Computed values

HSE06 run on CdTe finished: calculated maximum gap around the Fermi energy = 1.514 eV, calculated gap between the highest occupied and lowest unoccupied levels = 1.514 eV [experiment: band gap 1.56 eV (zincblende, 300 K)]
optB88-vdW run on CdZn2Te3 (P6_3mc, hexagonal) finished: calculated maximum gap around the Fermi energy = 0.710 eV, calculated gap between the highest occupied and lowest unoccupied levels = 0.710 eV
optB88-vdW run on Cu3TaSe3S (R3m, rhombohedral), Sn_Ta defect, site fraction 1/4 finished: calculated maximum gap around the Fermi energy = 1.254 eV, calculated gap between the highest occupied and lowest unoccupied levels = 0.000 eV
PBE+D3 run on ordered Mg0.4Zn0.6S (Cm, monoclinic), Se_S defect (site 1 of 5), site fraction 1/15 finished: calculated maximum gap around the Fermi energy = 2.252 eV, calculated gap between the highest occupied and lowest unoccupied levels = 2.252 eV
PBEsol run on dolomite-type BaB2TiO6, Zr_Ti defect, site fraction 1/4 finished: calculated maximum gap around the Fermi energy = 2.703 eV, calculated gap between the highest occupied and lowest unoccupied levels = 2.703 eV
HSE06@PBE run on ordered W0.5Mo0.5Se2 (P-6m2, hexagonal), biaxially strained by -1.6% in the (0001) plane finished: calculated maximum gap around the Fermi energy = 1.288 eV, calculated gap between the highest occupied and lowest unoccupied levels = 1.288 eV [experiment: W0.5Mo0.5Se2 (monolayer, P63/mmc): optical gap 1.57 eV (monolayer, 300 K, photoluminescence)]
r2SCAN0 run on ordered LuTa0.5Nb0.5O4 (P2, monoclinic), neutral Ta_Lu defect (site 1 of 2), 24-site supercell finished: calculated maximum gap around the Fermi energy = 3.708 eV, calculated gap between the highest occupied and lowest unoccupied levels = 1.558 eV, net magnetic moment of the simulation cell (spin only) = 2 μ_B, largest atomic spin magnetic moment = 0.375 μ_B
LAK run on Li2TaNbO6 (R3), Hg substituting for Li (site 2 of 2), 1 in 8 finished: calculated maximum gap around the Fermi energy = 3.469 eV, calculated gap between the highest occupied and lowest unoccupied levels = 0.000 eV
r2SCAN run on ordered Ga0.8Al0.2As (Cm, monoclinic) finished: calculated maximum gap around the Fermi energy = 1.469 eV, calculated gap between the highest occupied and lowest unoccupied levels = 1.469 eV [experiment: Ga0.8Al0.2As (alloy, F-43m): band gap 1.76 eV (film, low temperature, -400 mV bias, photocurrent onset)]
PBE+D3(BJ) run on β-GaS (P6_3/mmc, hexagonal), neutral v_Ga defect, 32-site supercell (remark: doubtful: the moment doesn't fit the electron count, so bands are partly filled on this k-mesh) finished: calculated maximum gap around the Fermi energy = 0.821 eV, calculated gap between the highest occupied and lowest unoccupied levels = 0.000 eV [experiment: undoped GaS (P63/mmc): band gap 2.5 eV]
PBEsol0 run on WMo3S8 (Cm) finished: calculated maximum gap around the Fermi energy = 2.000 eV, calculated gap between the highest occupied and lowest unoccupied levels = 2.000 eV
r2SCAN0 run on alpha-quartz GeO2 (P3221), Al substituting for Ge, 16.7% Al finished: calculated maximum gap around the Fermi energy = 4.139 eV, calculated gap between the highest occupied and lowest unoccupied levels = 1.763 eV, net magnetic moment of the simulation cell (spin only) = 1 μ_B, largest atomic spin magnetic moment = 0.397 μ_B [experiment: undoped GeO2 (hexagonal, quartz type, P3121): band gap 6.6 eV]
r2SCAN run on Zr3Ge3N8 (C2), Ga substituting for Ge (site 2 of 2), 1 in 6 finished: calculated maximum gap around the Fermi energy = 1.920 eV, calculated gap between the highest occupied and lowest unoccupied levels = 0.000 eV
PBEsol run on SiC (P3m1, trigonal) finished: calculated maximum gap around the Fermi energy = 1.624 eV, calculated gap between the highest occupied and lowest unoccupied levels = 1.624 eV [experiment: SiC (6-layer polytype, P63mc): band gap 3.02 eV (an indirect gap, less the exciton's binding energy, at 4.2 K, by photoluminescence)]
r2SCAN run on ordered In0.5Ga0.5S0.25Se0.75 (P3m1, trigonal) finished: calculated maximum gap around the Fermi energy = 0.796 eV, calculated gap between the highest occupied and lowest unoccupied levels = 0.796 eV
B3LYP run on Sr2NiMoO6 (I4/m, tetragonal), In_Ni defect, site fraction 1/4 finished: calculated maximum gap around the Fermi energy = 2.211 eV, calculated gap between the highest occupied and lowest unoccupied levels = 0.000 eV, net magnetic moment of the simulation cell (spin only) = 5 μ_B, largest atomic spin magnetic moment = 1.679 μ_B [experiment: Sr2NiMoO6 (I4/m): band gap 2.1 eV (nanostructure, optical absorption)]
r2SCAN run on SnSi5C6 (P3m1, trigonal), neutral C_Si defect (site 1 of 5), 36-site supercell finished: calculated maximum gap around the Fermi energy = 1.006 eV, calculated gap between the highest occupied and lowest unoccupied levels = 1.006 eV
PBEsol run on HfTi3O8 (Cm), Sb substituting for Ti (site 3 of 3), 16.7% Sb (remark: doubtful: the moment doesn't fit the electron count, so bands are partly filled on this k-mesh) finished: calculated maximum gap around the Fermi energy = 2.775 eV, calculated gap between the highest occupied and lowest unoccupied levels = 0.000 eV
HSEsol run on MgCd3Zn2O6 (P3m1), neutral Cd-on-Zn antisite (site 1 of 2), 36-atom cell finished: calculated maximum gap around the Fermi energy = 1.369 eV, calculated gap between the highest occupied and lowest unoccupied levels = 1.369 eV
PBE run on M'-YTaO4 (P2/c), N substituting for O (4-fold site), 1 in 16 finished: calculated maximum gap around the Fermi energy = 2.688 eV, calculated gap between the highest occupied and lowest unoccupied levels = 0.770 eV [experiment: YTaO4 (P2/c): optical gap 5.1 eV (at an unstated temperature, from absorption and luminescence, on a powder)]
PBE run on TiNiSn (I-4m2, tetragonal), Nb_Ti defect, biaxial ε_∥ = +0.75% on (001), 25% Nb finished: calculated maximum gap around the Fermi energy = 0.554 eV, calculated gap between the highest occupied and lowest unoccupied levels = 0.000 eV
PBEsol run on SnMgO2 (P2_1/m, monoclinic) finished: calculated maximum gap around the Fermi energy = 1.738 eV, calculated gap between the highest occupied and lowest unoccupied levels = 1.738 eV
GFN1-xTB (tight binding) run on ordered WS1.75Se0.25 (Pm, monoclinic), neutral Se_S defect (site 5 of 7), 24-site supercell finished: calculated maximum gap around the Fermi energy = 1.682 eV, calculated gap between the highest occupied and lowest unoccupied levels = 1.682 eV
LDA run on Mg4Se3S (Pm-3m), Cl substituting for S, 1 in 4 finished: calculated maximum gap around the Fermi energy = 1.914 eV, calculated gap between the highest occupied and lowest unoccupied levels = 0.000 eV
HSE06@PBE run on ZnBi2SnO6 (R3, rhombohedral) finished: calculated maximum gap around the Fermi energy = 4.255 eV, calculated gap between the highest occupied and lowest unoccupied levels = 4.255 eV
PBEsol+D3(BJ) run on ordered Sn0.5Ge0.25Si0.25O2 (Pmmm, orthorhombic), neutral Ge_Sn defect (site 2 of 2), 24-site supercell finished: calculated maximum gap around the Fermi energy = 0.628 eV, calculated gap between the highest occupied and lowest unoccupied levels = 0.628 eV
PBE+U run on Li4MoCrO8 (Amm2, orthorhombic) finished: calculated maximum gap around the Fermi energy = 2.937 eV, calculated gap between the highest occupied and lowest unoccupied levels = 2.937 eV
rSCAN run on NaBiF4 (R-3m, rhombohedral) finished: calculated maximum gap around the Fermi energy = 4.940 eV, calculated gap between the highest occupied and lowest unoccupied levels = 4.940 eV
HSE06 run on ordered Ge1.5Si1.5N4 (P-6, hexagonal), neutral Si_N defect (next to 3 Si), 28-site supercell (remark: doubtful: the k-mesh, or the interpolation on it, may be too coarse) finished: calculated maximum gap around the Fermi energy = 1.883 eV, net magnetic moment of the simulation cell (spin only) = 0.000 μ_B, largest atomic spin magnetic moment = 0.000 μ_B
PBE0@PBE run on Mg5ZnO6 (Cm), neutral O vacancy (site 5 of 6), 36-atom cell finished: calculated maximum gap around the Fermi energy = 3.505 eV, calculated gap between the highest occupied and lowest unoccupied levels = 3.505 eV
HSE06 run on alpha-Ge3N4, neutral v_N defect (site 2 of 4), 28-site supercell finished: calculated maximum gap around the Fermi energy = 2.191 eV, calculated gap between the highest occupied and lowest unoccupied levels = 0.000 eV
HSE06+D3(BJ) run on Cd2HgS2Se (P3m1, trigonal) finished: calculated maximum gap around the Fermi energy = 1.069 eV, calculated gap between the highest occupied and lowest unoccupied levels = 1.069 eV